DFT results

Calculations on SrSi [R-3m, no. 166] with optB88-vdW yield a density of states within about 0.2 eV of the Fermi level of 0.613 states/eV per atom and a mean Fermi velocity of 4.084 10⁵ m/s. Calculations on CuRu$_{7}$ [Fm-3m, no. 225] with HSE12+SOC (remark: doubtful) yield a density of states within about 0.2 eV of the Fermi level of 0.894 states/eV per atom. In the lab, NbN (Fm-3m) shows a plasma energy of 9.15 eV (film, Drude-Lorentz fit to a published dielectric function). With LDA, we obtain for WC-type NbN ((10-10) plane strained biaxially by -3%) a density of states within about 0.2 eV of the Fermi level of 0.128 states/eV per atom, a Drude plasma energy (mean over directions) of 2.475 eV, a resistivity times mean free path, ρλ (mean over directions) of 36.21 10⁻¹⁶ Ω m², an energy relative to the unstrained cell of 49.23 meV/atom and a mean in-plane stress, positive in tension of -25.73 GPa. Calculations on VTi$_{4}$ [I4/m, no. 87] with AM05 yield a density of states within about 0.2 eV of the Fermi level of 1.966 states/eV per atom. In experiments on Co2MnSi (Fm-3m), the ordered moment is 3.57 μB (Heusler, for Mn). With WC, we obtain for Heusler Co$_{2}$MnSi [Fm-3m, no. 225] a density of states within about 0.2 eV of the Fermi level of 0.309 states/eV per atom, a mean Fermi velocity of 5.031 10⁵ m/s, a spin polarisation near the Fermi level of 99.22 % and a largest spin moment on one atom of 2.879 μB. Calculations on WGeSi [C2/c, no. 15] with HSE06 yield a density of states within about 0.2 eV of the Fermi level of 0.278 states/eV per atom. Calculations on BiCu$_{2}$In [Pmmn, no. 59] with r2SCAN yield a density of states within about 0.2 eV of the Fermi level of 0.315 states/eV per atom, a shear modulus (Hill average) of 29.54 GPa, a Young's modulus (Hill average) of 78.92 GPa, a Poisson's ratio (Hill average) of 0.336, a longitudinal speed of sound in a polycrystal of 3.559 km/s and a transverse speed of sound in a polycrystal of 1.769 km/s. With LDA, we obtain for ZnNaRb$_{2}$F$_{6}$ [Fm-3m, no. 225] (remark: doubtful: the average over energy may be far from the value at the Fermi level itself, and can even change the other way) a density of states within about 0.2 eV of the Fermi level of 0.827 states/eV per atom. Calculations on TaZr$_{2}$SiC$_{4}$ [P3m1, no. 156] with r2SCAN yield a density of states within about 0.2 eV of the Fermi level of 0.381 states/eV per atom. With PBEsol, we obtain for Zr2CS MAX phase [P63/mmc] a density of states within about 0.2 eV of the Fermi level of 0.206 states/eV per atom. Calculations on GaZn$_{3}$Ba [I4mm, no. 107] with HSE06 yield a density of states within about 0.2 eV of the Fermi level of 0.449 states/eV per atom. Calculations on Nb$_{6}$TiZr$_{2}$ [Fmmm, no. 69] with HSE06 yield a density of states within about 0.2 eV of the Fermi level of 1.159 states/eV per atom. Calculations on Ta$_{2}$SrBaO$_{6}$ [P4/mmm, no. 123] with r2SCAN yield a density of states within about 0.2 eV of the Fermi level of 0.244 states/eV per atom. Calculations on Ti$_{5}$Al [P-6m2, no. 187] (at 10 GPa) with OFR2 yield a density of states within about 0.2 eV of the Fermi level of 0.841 states/eV per atom. With rev-vdW-DF2, we obtain for ZrLu$_{2}$Mg$_{2}$ [I4/mmm, no. 139] a density of states within about 0.2 eV of the Fermi level of 0.818 states/eV per atom. With SCAN, we obtain for Sn$_{2}$YMg [P4/mmm, no. 123] (shear strain of +0.75% between the [001] and [110] directions) a density of states within about 0.2 eV of the Fermi level of 0.436 states/eV per atom, a mean Fermi velocity of 7.556 10⁵ m/s, an energy relative to the unstrained cell of 0.137 meV/atom and a shear stress of 0.235 GPa. With mBEEF, we obtain for GaIn$_{3}$N$_{2}$As$_{2}$ [P3m1, no. 156] a density of states within about 0.2 eV of the Fermi level of 0.089 states/eV per atom. Calculations on Sr$_{6}$AsN [C2/m, no. 12] (-1% axial strain in the [100] direction) with PBEsol yield a density of states within about 0.2 eV of the Fermi level of 0.829 states/eV per atom, an energy relative to the unstrained cell of 0.511 meV/atom and a uniaxial stress, positive in tension of -0.334 GPa. With HSE06, we obtain for SrMg6Y [P4/mmm] (on the lattice of CaMg6Y) a density of states within about 0.2 eV of the Fermi level of 0.623 states/eV per atom. Calculations on ZrWSiGe [Pmm2, no. 25] with PBEsol yield a density of states within about 0.2 eV of the Fermi level of 0.387 states/eV per atom. Calculations on AlZr$_{2}$ [I4/mcm, no. 140] (+3% axial strain in the [100] direction) with r2SCAN yield a density of states within about 0.2 eV of the Fermi level of 1.084 states/eV per atom, an energy relative to the unstrained cell of 5.077 meV/atom and a uniaxial stress, positive in tension of 2.743 GPa. Calculations on Cu$_{2}$VZrGe$_{4}$ [P4mm, no. 99] (same cell size and shape as NbVCu$_{2}$Ge$_{4}$) with PBEsol yield a density of states within about 0.2 eV of the Fermi level of 0.273 states/eV per atom. With r2SCAN, we obtain for BaAu2Sn [R-3m] a density of states within about 0.2 eV of the Fermi level of 0.386 states/eV per atom, a mean Fermi velocity of 8.046 10⁵ m/s, a Drude plasma energy (mean over directions) of 5.247 eV, a Drude plasma energy (in the basal plane) of 6.326 eV, a resistivity times mean free path, ρλ (mean over directions) of 17.14 10⁻¹⁶ Ω m² and a resistivity times mean free path, ρλ (in the basal plane) of 11.94 10⁻¹⁶ Ω m². With revTPSS, we obtain for In$_{6}$ScY [P4/mmm, no. 123] a density of states within about 0.2 eV of the Fermi level of 0.544 states/eV per atom.